Measurements on Cs2LiYCl6 (Fm-3m) find a volume of 28.82 Å³/atom (diffraction). With PET-OMat-S+D3(BJ) (machine-learned potential), we obtain for elpasolite Cs2LiYCl6 in Fm-3m a volume of 28 Å³/atom. As measured, PtFe (P4/mmm) has a volume of 13.80 Å³/atom (diffraction). With PET-OMat-S (machine-learned potential), we obtain for L10 PtFe a volume of 14 Å³/atom. Calculations on LuLa3O6 in P3m1, no. 156 (under uniaxial strain of +3.6% in the [0001] direction) with LDA yield a volume of 15 Å³/atom. With rVV10, we obtain for GeSbSe3 in R3m, no. 160 a volume of 26 Å³/atom. With r²SCAN, we obtain for Ta3Nb in Fm-3m a volume of 18 Å³/atom. Calculations on AuCNS in R3m, no. 160 with r²SCAN yield a volume of 21 Å³/atom. With PET-OMat-S (machine-learned potential), we obtain for HfGeS2 in R-3m, no. 166 a volume of 23 Å³/atom. With PET-OMAD-S (machine-learned potential), we obtain for AgLaSrS3 in C2/m, no. 12 a volume of 24 Å³/atom.